* corundum-type Ti2O3 (space group R-3c), (0001) surface, 9.3 Å film: DFT (PBEsol) work function φ 3.20 eV; vs experimental value: Ti2O3 (R-3c): work function = 3.9 eV (single crystal, (10-12) face, UHV cleaved)
* ZnAl4HfN6 (space group Cm): MACE-MPA-0 (machine-learned potential) G_VRH 89.70 GPa, VRH Young's modulus 228.6 GPa
* ZrSnS4 (space group P2/m), nanosheet, 1-layer: HSE03 CBM depth below vacuum 6.13 eV
* Ge3Sn2SiN8 (space group C2): DFT (PBE) energy relative to the composition-weighted average of Ge3Si3N8 and Ge3Sn3N8 in their C2 forms 2.223 meV per atom
* Si2GeN4 (space group P21/m), selenium on the nitrogen site (SeN) (site 3 of 4), 1 of 16 replaced: SevenNet-l3i5 (machine-learned potential) substitutional energy 3.59 eV
* polar orthorhombic zirconium(IV) oxide (100), film thickness 7.9 Å: DFT (PBEsol) ionization energy 7.34 eV
* NaC (disodium acetylide) (space group I41/acd): PBE+D4 (remark: doubtful: it includes the strain energy of another functional's geometry) heat of formation 0.28 eV atom⁻¹; vs experimental value: formation enthalpy = 17.16 kJ/mol for Na2C2 (powder, 298.15 K, National Bureau of Standards selected value from thermochemical measurements)
* zeta-Nb4C3: DFT (PBE) near-Fermi-level density of states (DOS, window half-width ≈ 0.2 eV) 0.384 states/eV per atom
* FeCu3 (space group P4/mmm): SevenNet-l3i5 (machine-learned potential) elastic stiffness coefficient c44 72.00 GPa, VRH Poisson's ratio 0.384, vL (polycrystal) 5.384 km/s, polycrystalline shear wave velocity 2.339 km/s, elastic Debye temperature θD 344.0 K
* Zr5AgSb3 (space group P63/mcm), hafnium on the zirconium site (HfZr) (14-fold site), x_Hf = 5%: DFT (PBE) lattice parameter along the a axis 8.725 Å, lattice constant c 5.893 Å, average bond length at the dopant site (14 nearest neighbors) 3.242 Å, per-atom volume change ΔV/V0 -0.125 %
* wurtzite CdS (space group P63mc): hybrid DFT (HSE06) calculated largest energy gap near the Fermi level 1.925 eV, calculated electronic gap between occupied and empty levels 1.925 eV; vs experimental value: band gap = 2.4 eV (bulk)
* Zn2PBr, selenium on the phosphorus site (SeP) in a sheet, x_Se = 25%: revPBE+D3(BJ) (remark: doubtful) work function φ 2.61 eV
* LiC (space group Immm), neutral vacancy on the lithium sublattice (VLi), biaxial ε∥ = -1% on (001), 64 atoms/cell: PW91 (remark: doubtful: the run may have ended in a false, metastable or unconverged electronic or spin state) net spin magnetization integrated over the cell 0.299 μB, highest spin moment of any atom 0.044 μB
* Sr2SbPSe6, nanosheet: PBE+D3 (remark: doubtful: it includes the strain energy of another functional's geometry) E_mix (reference: SrSbSe3 and SrPSe3 sheets of the same type) 10.78 meV per atom
* Si13C3 (space group Pm), neutral Cu interstitial, 32-atom cell: DFT (PBE) near-Fermi-level density of states (DOS, window half-width ≈ 0.4 eV) 0.140 states/eV per atom
* InGaAl2P4 (010) (space group Cm), film thickness 6.0 Å: HSE06@PBE CBM depth below vacuum 4.69 eV
* ordered GaP0.8As0.2 (space group Cm), neutral arsenic-on-phosphorus antisite (AsP) (site 3 of 4), 30-atom host supercell, chemical potentials taken from the elemental phases: PBEsol+D3 (remark: doubtful: it includes the strain energy of another functional's geometry) defect formation enthalpy ΔHf 0.20 eV
* TiMoWNiGe8 (space group Pm): DFT (PBE) near-Fermi-level density of states (DOS, window half-width ≈ 0.4 eV) 0.359 states/eV per atom, energy relative to the composition-weighted average of TiMo2NiGe8 and TiW2NiGe8 in their Pm forms 0.758 meV per atom
* CdHgZn2P2Cl2 (space group Pmm2): HSE03 calculated VBM–CBM gap 2.04 eV
* Rb2OsBr6 (111) (space group Fm-3m), film thickness 17.9 Å: DFT (PBEsol) average nearest-neighbour interatomic distance 2.725 Å, slab thickness between the outermost nuclei 14.80 Å, minimum interatomic distance 2.475 Å
* MgSiN2 (magnesium silicon nitride) (space group R-3m), (11-20) face, film thickness 4.2 Å: DFT (PBEsol) calculated minimum direct band gap 0.449 eV; vs experimental value: MgSiN2 (Pna21): smallest direct gap = 6.35 eV (film, optical transmittance)
* ordered Hg0.5Zn0.5S (space group P3m1), neutral mercury-on-zinc antisite (HgZn) (site 2 of 3), 36-atom host supercell, chemical potentials taken from the elemental phases: DFT (PBE) defect formation enthalpy ΔHf 1.26 eV
* Sc2InN3 (space group I4/mmm), neutral vacancy on the nitrogen sublattice (VN) (next to 1 In and 5 Sc), periodic cell with 30 atoms: DFT (PBE) mean outward relaxation of the nearest neighbours around the defect 0.056 Å, maximum displacement of a host atom from its unrelaxed position 0.323 Å
* ordered PbS0.4Se0.6 (100) (space group I4/mmm), film thickness 6.4 Å: DFT (PBEsol) surface energy γ 0.59 J/m²
* rocksalt titanium(IV) carbide (space group Fm-3m): revTPSS near-Fermi-level density of states (DOS, window half-width ≈ 0.4 eV) 0.158 states/eV per atom
* HfSnS2Se2 (space group Pm): hybrid DFT (HSE06) (remark: doubtful: the gap is so narrow that the bands may be crossed or inverted) calculated minimum direct band gap 1.118 eV
* BaPbLaPO6 (space group F-43m): RPBE (remark: doubtful) me* 0.49 m0
* Bi4V4O15Cl (space group P1): DFT (PBEsol) highest spin moment of any atom 0.598 μB
* SnGe (space group R-3m), (0001) surface, 7.2 Å film, hydrogen-capped: DFT (LDA) CBM depth below vacuum 4.62 eV
* Ni2HfTiO6 (space group R3), antimony on the nickel site (SbNi) (site 2 of 2), 1 of 8 replaced: DFT (PBE) substitutional energy 0.64 eV
* HgMg3S2Se2 (space group P3m1), (11-20) surface, 4.1 Å film: DFT (r2SCAN) average nearest-neighbour interatomic distance 2.497 Å, slab thickness between the outermost nuclei 2.633 Å, minimum interatomic distance 2.346 Å
* cotunnite-type CaH2 (space group Pnma), (010) surface, 7.1 Å film: PET-MAD-S 1.6+D3(BJ) (machine-learned potential) surface energy γ 0.86 J/m²